First-principles data

Q: What does revTPSS give for Pb2HfNbO6 (Fm-3m)?
A: The average DOS within approximately ±0.4 eV of the Fermi level is 0.378 states/eV per atom.

Q: What does PBE give for Mn2CoNi (Pmmm) (-1.2% biaxial strain in the (010) plane)?
A: The unit-cell edge length a is 2.481 Å, the b-axis lattice constant is 3.586 Å, the unit cell dimension c is 4.968 Å, the mass per unit volume is 8.546 g/cm^3, the nearest-neighbor distance averaged over all atoms is 2.464 Å and the shortest Co–neighbor distance in the first coordination shell is 2.481 Å.

Q: What does rigid-ion Morse (force field) give for rutile SnO2 (-1.5% axial strain in the [100] direction)?
A: The average volume per atom is 12 A^3/atom.
Experiment gives unstrained SnO2 (P42/mnm) a volume of 11.92 Å³/atom (diffraction).

Q: What does PBE give for InAl2AsSb2 (P3m1) (remark: doubtful)?
A: The GH is 23.55 GPa, the Hill-averaged Young's modulus is 60.80 GPa, the elastic modulus C11 is 79.56 GPa, the elastic modulus C12 is 37.74 GPa, the elastic modulus C13 is 25.95 GPa and the elastic modulus C33 is 98.18 GPa.

Q: What does r2SCAN give for Ga5ScN6 (P3m1)?
A: The mean electronic dielectric constant ε∞ is 5.777 and the n_avg (long-wavelength limit, mean over directions) is 2.404.

Task: estimate the rVV10 result for B2 LuIr (Pm-3m) (remark: doubtful: the k-mesh, or the interpolation on it, may be too coarse).
Answer: average DOS within approximately ±0.2 eV of the Fermi level 0.222 states/eV per atom and mean carrier speed at the Fermi energy 2.257 10⁵ m/s

Q: What does LDA give for LaYGeI2 (R3m) (ε_biax = +1% in the (0001) plane)?
A: The strain energy is 1.586 meV per atom and the ⟨σ∥⟩ (tension positive) is 0.781 GPa.

Task: estimate the LDA result for ordered Mg0.75Zn0.25O (Cm).
Answer: average electron effective mass 0.31 m_0

Task: estimate the rev-vdW-DF2 result for GeTe (P63/mmc).
Answer: DOS at the Fermi level 0.137 states/eV per atom and ΔE relative to the B1 phase 56.16 meV per atom

Task: estimate the revTPSS result for PbHgSe2 (R-3m) (remark: doubtful).
Answer: average DOS within approximately ±0.2 eV of the Fermi level 0.127 states/eV per atom

Task: estimate the AM05 result for Hf3Ta3Al6C10 (P-3m1).
Answer: average DOS within approximately ±0.4 eV of the Fermi level 0.171 states/eV per atom

Q: What does rev-vdW-DF2 give for ReSeTe (R3m)?
A: The average DOS within approximately ±0.2 eV of the Fermi level is 0.905 states/eV per atom and the mean carrier speed at the Fermi energy is 2.665 10⁵ m/s.

Q: What does HSE06 give for SiO2 (P6222)?
A: The computed direct band gap is 7.672 eV.
When SiO2 (P42/mnm) is measured, the optical gap is 8.75 eV (single crystal, 290 K, optical absorption threshold).

Task: estimate the CHGNet 0.3.0 (machine-learned potential) result for cubic perovskite YAlO3 (Pm-3m).
Answer: average volume per atom 10 A^3/atom
As measured, YAlO3 (P63/mmc) has a volume of 12.34 Å³/atom (diffraction).

Task: estimate the PBE+rVV10L result for B2NP (P-6m2).
Answer: enthalpy of formation 0.1 eV per atom

Q: What does HSE06@PBE give for ordered InP0.875As0.125 (Cm) (ε_biax = -3% in the (010) plane)?
A: The computed direct band gap is 1.141 eV.